Measurements on WSSe (alloy, P63/mmc) find an optical gap of 1.77 eV (1 layer, micro-photoluminescence peak). At the r2SCAN level, a sheet of WSSe (#164) (layer count 1) shows a calculated minimum direct energy gap of 1.936 eV.

At the HSE06@PBE level, the zinc blende SiGe(110) surface (#216) (H-terminated 5.9 Å slab) shows an ionization potential of 5.07 eV.